Computed values

Calculations on Sn3Si3C4Ge2 (P3m1, no. 156) (-1% uniaxial strain along [1-100]) with vdW-DF-cx yield a density of states within about 0.4 eV of the Fermi level of 0.149 states/eV per atom.
Calculations on Bi3TiAl2O9 (P4/mmm, no. 123) (at 4 GPa) with DFT-LDA yield a density of states within about 0.4 eV of the Fermi level of 0.183 states/eV per atom.
Calculations on KCo2Mg9 (P6/mmm, no. 191) (on the lattice of KCo2In9) with LAK yield a density of states within about 0.4 eV of the Fermi level of 0.661 states/eV per atom.
With r²SCAN, we obtain for Mo3Ti4N7 (C2/m, no. 12) a density of states within about 0.4 eV of the Fermi level of 0.342 states/eV per atom.
Calculations on Ru5Co (P-3m1) (+3% biaxial strain in the (0001) plane) with GGA-PBE yield a density of states within about 0.4 eV of the Fermi level of 1.024 states/eV per atom, a spin polarisation near the Fermi level of -7.84 %, a largest spin moment on one atom of 1.271 μB, an energy relative to the unstrained cell of 40.27 meV/atom and a mean in-plane stress, positive in tension of 15.09 GPa.
With r²SCAN, we obtain for Co2Ni2Si7Ge (Fmm2, no. 42) a density of states within about 0.4 eV of the Fermi level of 0.184 states/eV per atom.
With DFT-LDA, we obtain for NbW2MoSi8 (P2/m, no. 10) (+0.5% biaxial strain in the (010) plane) a density of states within about 0.4 eV of the Fermi level of 0.214 states/eV per atom, an energy relative to the unstrained cell of 0.901 meV/atom and a mean in-plane stress, positive in tension of 2.170 GPa.
Calculations on HgTe5 (Pmna, no. 53) with optB88-vdW (remark: doubtful) yield a density of states within about 0.4 eV of the Fermi level of 0.475 states/eV per atom.
Calculations on Ba3TaTi2O9 (P4/mmm, no. 123) with WC (remark: doubtful) yield a density of states within about 0.4 eV of the Fermi level of 0.196 states/eV per atom.
With rVV10, we obtain for Mo3ReS6Se2 (Cm) (+3% shear strain between [100] and [010]) a density of states within about 0.4 eV of the Fermi level of 0.290 states/eV per atom, an energy relative to the unstrained cell of 0.909 meV/atom and a shear stress of 0.494 GPa.
With GGA-PBE, we obtain for Hf3NbO8 (Amm2, no. 38) (+1.5% biaxial strain in the (001) plane) (remark: doubtful) a density of states within about 0.4 eV of the Fermi level of 0.299 states/eV per atom.
Calculations on PdAuCu2Sn2 (Fmm2, no. 42) with GGA-PBEsol yield a density of states within about 0.4 eV of the Fermi level of 0.332 states/eV per atom.
With r2SCAN+D3(BJ), we obtain for TaMo2ReS8 (P2/m, no. 10) (at 1.5 GPa) a density of states within about 0.4 eV of the Fermi level of 0.532 states/eV per atom.
With GGA-PBEsol, we obtain for FeGe2 (Fmmm, no. 69) (+1% biaxial strain in the (001) plane) a density of states within about 0.4 eV of the Fermi level of 0.455 states/eV per atom, a largest spin moment on one atom of 1.317 μB, an energy relative to the unstrained cell of 2.603 meV/atom and a mean in-plane stress, positive in tension of 3.113 GPa. Measurements on unstrained FeGe2 (tetragonal Al2Cu type, I4/mcm) find an ordered moment of 1.2 μB (for Fe).
With revTPSS, we obtain for Nb2CrN3 (P-6m2) a density of states within about 0.4 eV of the Fermi level of 0.458 states/eV per atom.
With r2SCAN+rVV10, we obtain for Ta2WMoSe8 (P3m1, no. 156) a density of states within about 0.4 eV of the Fermi level of 0.335 states/eV per atom.